Computed values

Within DFT-r2SCAN, Nb₂F₉ (P1) (remark: the magnetic order is undecided) is found to have a net magnetic moment μ of 0.1 Bohr magnetons per atom.

magnesium hydroxide (Mg(OH)₂) (Pmn2₁) was studied in r2SCAN+rVV10, where its calculated min. direct gap equals 5.19 eV.

Within r2SCAN+U+rVV10, bismuth manganite (BiMnO₃) (C2/c) is found to have an enthalpy of formation of -1.7 eV atom⁻¹.

In experiments on Cd(OH)2 (phase not stated), the density is 4.79 g/cm³ (288 K, listed as trigonal or amorphous). Within r2SCAN+D4, cadmium hydroxide (Cd(OH)₂) (Pna2₁) is found to have a density of 4.89 g/cm3 and a formation energy ΔEcp relative to the most competing phases of 25 meV per atom.

ordered Hf₀.₅Zr₀.₅S₂ (P2/m) was studied in r2SCAN+rVV10, where its enthalpy of formation equals -1.8 eV atom⁻¹.

KSbF₄ (P4/nmm) was studied in r2SCAN+rVV10, where its net magnetic moment μ equals 0.0 Bohr magnetons per atom.

Within DFT-r2SCAN, Cs₂NiAs₄ (Cccm) is found to have an atomic volume of 32 Å³/atom.

ordered MgSe₀.₂S₀.₈ (R3̄m) was studied in HSE06, on the structure from r2SCAN+rVV10, where its optical dielectric constant ε∞ calculated with HSE06 equals 5.14.

La3Ir7B2 (R-3m) was studied in DFT-PBE, where its net magnetic moment μ equals 0.0 Bohr magnetons per atom.

Within DFT-r2SCAN, aluminium vanadate (AlVO₄) (C2/m) is found to have an enthalpy of formation of -2.8 eV atom⁻¹.

Tl₃OsO₅ (Pmma) was studied in DFT-r2SCAN, where its net magnetic moment μ equals 0.0 Bohr magnetons per atom.

Within r2SCAN+rVV10, NaNi₂TeO₆ (Ama2) is found to have a density of 4.77 g/cm3, a formation energy ΔEcp relative to the most competing phases of 44 meV per atom and an atomization energy per atom of 4.36 eV atom⁻¹.

Sc₄MgZrSi₄ (P4/m) was studied in DFT-r2SCAN, where its net magnetic moment μ equals 0.1 Bohr magnetons per atom.

PdPtBe2 (P21) was studied in DFT-r2SCAN, where its net magnetic moment μ equals 0.0 Bohr magnetons per atom.

Within DFT-r2SCAN, YCu₂Si₂ (I4/mmm) is found to have a density of 5.80 g/cm3, a formation energy ΔEcp relative to the most competing phases of -100 meV per atom, an atomization energy per atom of 4.88 eV atom⁻¹ and an electronic DOS g(EF) of 0.23 per eV per atom.

As measured, CoAsS (cobaltite, Pca21) has a density of 6.275 g/cm³ (X-ray). Within DFT-PBE, CoAsS (Pmn21) is found to have a density of 6.16 g/cm3, a formation energy ΔEcp relative to the most competing phases of -83 meV per atom, an atomization energy per atom of 4.14 eV atom⁻¹ and an electronic DOS g(EF) of 0.075 per eV per atom.

CaNi₅Sn₂ (I4/mcm) was studied in r2SCAN+rVV10, where its enthalpy of formation equals 0.0 eV atom⁻¹.

Zn₂Fe₃MoO₈ (R3̄m) (transition: Curie) was studied in r2SCAN+U fit to orders, Monte Carlo, where its Curie temperature from energy mapping equals 137 K.

Within DFT-r2SCAN, Li₂MnOSe (Pmma) is found to have an atomic volume of 13 Å³/atom.

When MoAlB (Cmcm) is measured, the density is 6.373 g/cm³. MoAlB MAB phase (Cmcm) was studied in DFT-r2SCAN, where its density equals 6.41 g/cm3, its atomization energy per atom equals 5.62 eV atom⁻¹ and its electronic DOS g(EF) equals 0.216 per eV per atom.

Within r2SCAN+rVV10, Si9Sb (R3m) is found to have a net magnetic moment μ of 0.0 Bohr magnetons per atom.

Within DFT-r2SCAN, MgO₃(O₂) (Pmm2) is found to have a highest magnetic moment on any atom of 0.30 μ_B, a Js of 0.00 T and a Fermi-level spin polarization magnitude of 100 %.

Within DFT-HSE06, TlIO4 (I41/a) is found to have a net magnetic moment μ of 0.0 Bohr magnetons per atom.

As measured, WFeB (Pnma) has an ordered moment of 0.8 μB (for Fe, 8 K, neutron powder diffraction). Within DFT-r2SCAN, WFeB (Pnma) is found to have a highest magnetic moment on any atom of 2.00 μ_B, a Js of 0.00 T, a Fermi-level spin polarization magnitude of 0.0 % and an energy of the lowest non-ferromagnetic order relative to the ferromagnetic state of -65 meV per magnetic atom.